Simulation summary

Within HSEsol, ordered HgS0.5Se0.5 (I-42d) is found to have a calculated VBM–CBM gap of 0.0 eV.
FKO2Se (P21/m) was studied in MACE-MPA-0 (machine-learned potential) (remark: without LO-TO splitting), where its highest phonon wavenumber at q = 0 (without LO–TO splitting) equals 843 cm^-1.
BiS4Sb3Te2 (Cm) was studied in HSE06+D3(BJ), where its calculated VBM–CBM gap equals 0.9 eV.
GaO4Ta (Cmmm) was studied in DFT-LDA, where its ΔH_f equals -2.8 eV atom⁻¹.
AsNaSe2 (R-3m) was studied in r2SCAN meta-GGA, where its atomic volume equals 23 Å^3/atom. Experiment gives AsNaSe2 (Pc) a volume of 25.47 Å³/atom (100 K, diffraction).
WO3 (Pbcn) (+0.5% uniaxial strain along [100]) was studied in HSE06 hybrid DFT, where its min. optical phonon freq. at Γ (imag. as negative) equals 37.87 cm^-1.
Br2Cl4Rb2Ti (I4/mmm) was studied in r2SCAN meta-GGA, where its ΔH_f equals -2.0 eV atom⁻¹.
Hf2MoS4Se4Ta (C2/m) was studied in DFT-LDA (remark: not the ground state), where its net spin moment equals 0.0 μB per atom.
CuMo7 (P4/mmm) (in the unit cell of Mo7Ag) was studied in r2SCAN meta-GGA, where its DOS within ~0.2 eV of E_F equals 0.873 states/eV per atom.
ordered Mg0.8Zn0.2O (I4/mmm) was studied in PET-OMat-S+D3(BJ) (machine-learned potential), where its stiffness matrix element C44 equals 127.5 GPa, its ν_H equals 0.222, its polycrystalline longitudinal sound velocity equals 8.629 km s⁻¹, its transverse sound velocity v_t of the polycrystalline aggregate equals 5.157 km s⁻¹ and its Debye temperature from elastic constants equals 802.9 K.
Within GGA-PBEsol, Al2Cu2IrNiTi2 (P-4m2) is found to have a bulk elastic modulus of 179 GPa.
BaLaO5V2 (P4/mmm) was studied in HSE06 hybrid DFT (remark: doubtful: it includes the strain energy of another functional's geometry), where its ΔH_f equals -2.9 eV atom⁻¹.
BaCoFeP2 (I-4m2) was studied in rMS-RPBEl, where its atomic volume equals 18 Å^3/atom.
O4PbSr2 (I4/mmm) was studied in GGA-PBEsol, where its ΔH_f equals -2.0 eV atom⁻¹. Experiment gives O4PbSr2 (Pbam) a formation enthalpy of -1565 kJ/mol (powder, 298.15 K, isoperibol solution calorimetry in 6M HCl).
ordered ZnTe0.25Se0.75 (P-43m) was studied in DFT-LDA, where its ΔH_f equals -0.6 eV atom⁻¹.
CoTe4Zn3 (P-42m) was studied in GGA-PBEsol, where its atomic volume equals 27 Å^3/atom.